Simulation summary

When CoSb3 (cobalt antimonide) (Im-3, cubic) is calculated with optB88-vdW, the bulk modulus is 83 GPa. As measured, it has a bulk modulus of 95 GPa (skutterudite (CoAs3 type), powder, high-pressure XRD).
When CsDyZnTe3 (Cmcm) is calculated with HSEsol, the lattice constant a is 4.361 Å, the lattice constant b is 16.830 Å and the lattice constant c is 11.532 Å. Measurements on CsDyZnTe3 (Cmcm) find a = 4.384, b = 16.709, c = 11.619 Å (153 K, diffraction, on the paper's own axes).
When ZnAl2O4 spinel is calculated with r2SCAN meta-GGA, the cohesive energy is 5.76 eV per atom.
We ran LAK on B2 CoAl (remark: in its own antiferromagnetic order) and found that its magnetic moment is 0.00 μB/atom.
We ran RPBE on rhombohedral B4C and found that its isotropic shear modulus is 174 GPa, its isotropic Young's modulus is 413 GPa, its isotropic Poisson's ratio is 0.184, its elastic constant C11 is 485 GPa, its elastic constant C12 is 106 GPa and its elastic constant C13 is 68.1 GPa. When it is measured, the shear modulus is 182 GPa (300 K), the Young's modulus is 445 GPa and the Poisson's ratio is 0.18.
We ran G0W0 and the Bethe-Salpeter equation, for the lowest exciton, which may be dark or indirect on GaF3 (R-3c) (on the r2SCAN structure) and found that its theoretical optical gap is 9.04 eV. Experimentally, it has a band gap of 9.6 eV (rhombohedral).
When La4FeSb2S10 (Pbcm) is calculated with revPBE+D3, the spin moment of Fe is 2.92 μB.
When Ag5IO6 (R-3c, rhombohedral) is calculated with revPBE+D3, the lattice constant a is 5.886 Å and the lattice constant c is 32.890 Å. As measured, it has a = 5.937, c = 32.147 Å (diffraction).